First-principles data

We ran r2SCAN meta-GGA on HfO$_{9}$Pb$_{3}$Ti$_{2}$ (Cmmm, No. 65) (under an applied pressure of 8 GPa) and found that its a is 5.579 Å, its unit-cell parameter b is 16.73 Å, its cell length c is 3.968 Å, its mass per unit volume is 9.327 g/cc, its mean NN distance is 2.081 Å and its shortest Ti–neighbor distance in the first coordination shell is 1.900 Å.

We ran PBE+U on CoLaO$_{7}$Si$_{2}$ (Cmme, No. 67) and found that its a is 8.045 Å, its unit-cell parameter b is 14.09 Å and its cell length c is 4.505 Å.

When Al$_{2}$NP (P3m1, No. 156) is calculated with PBE+D3(BJ), the a is 3.291 Å, the cell length c is 11.50 Å, the mass per unit volume is 3.048 g/cc and the mean NN distance is 2.106 Å.

When RuCo (Cm) (-3% uniaxial strain along [001]) is calculated with GGA-PBEsol, the a is 11.11 Å, the unit-cell parameter b is 2.580 Å, the cell length c is 4.966 Å, the mass per unit volume is 11.48 g/cc, the mean NN distance is 2.451 Å and the shortest Co–neighbor distance in the first coordination shell is 2.429 Å.

When Ge$_{2}$HfIrSi$_{2}$ (C2, No. 5) (under an applied pressure of 5 GPa) is calculated with GGA-PBEsol, the a is 4.761 Å, the unit-cell parameter b is 8.074 Å, the cell length c is 5.199 Å, the mass per unit volume is 10.66 g/cc, the mean NN distance is 2.668 Å and the average Ir-site bond length (10 nearest neighbors) is 2.710 Å.

We ran GGA-PBEsol on Hf$_{4}$N$_{7}$Zr$_{3}$ (R$\bar{3}$m, No. 166) (uniaxial strain ε = +0.5% along [0001]) and found that its a is 3.189 Å, its cell length c is 55.10 Å, its mass per unit volume is 11.14 g/cc, its mean NN distance is 2.243 Å, its shortest Hf–neighbor distance in the first coordination shell is 2.222 Å and its maximum distance from Hf to its first-shell neighbors is 2.261 Å.

We ran GGA-PBEsol on Ca$_{2}$CoMnO$_{6}$ (P4/mmm, No. 123) and found that its a is 3.684 Å, its cell length c is 7.519 Å, its mass per unit volume is 4.719 g/cc and its mean NN distance is 1.999 Å.

We ran DFT-LDA on L10 CuNi and found that its a is 2.439 Å, its cell length c is 3.509 Å, its mass per unit volume is 9.722 g/cc and its mean NN distance is 2.439 Å.

As measured, CLi (Immm) has a = 3.652, b = 4.831, c = 5.434 Å (diffraction, on the paper's own axes). As measured, unstrained CLi (orthorhombic, Immm) has a density of 1.31 g/cm³ (X-ray). We ran GGA-PBE on CLi (Immm, No. 71) ((001) biaxial strain, ε = +1%) and found that its a is 3.665 Å, its unit-cell parameter b is 4.878 Å, its cell length c is 5.352 Å, its mass per unit volume is 1.315 g/cc, its mean NN distance is 1.736 Å and its shortest C–neighbor distance in the first coordination shell is 1.259 Å.

We ran PBE+D3(BJ) on CdSn3Cu2O6 (P4mm) (-0.75% biaxial strain in the (001) plane) and found that its a is 3.856 Å, its cell length c is 11.85 Å, its mass per unit volume is 6.520 g/cc, its mean NN distance is 2.099 Å, its shortest Sn–neighbor distance in the first coordination shell is 2.215 Å and its maximum distance from Sn to its first-shell neighbors is 2.296 Å.

When Na3SbO3 (I-43m) is calculated with GGA-PBEsol, the a is 9.477 Å, the mass per unit volume is 3.726 g/cc, the mean NN distance is 2.143 Å, the shortest Sb–neighbor distance in the first coordination shell is 1.962 Å and the maximum distance from Sb to its first-shell neighbors is 1.962 Å.

We ran GGA-PBEsol on H$_{6}$Hf$_{3}$O$_{4}$Pb (Fm$\bar{3}$m, No. 225) (under an applied pressure of 12 GPa) (remark: doubtful) and found that its a is 10.29 Å.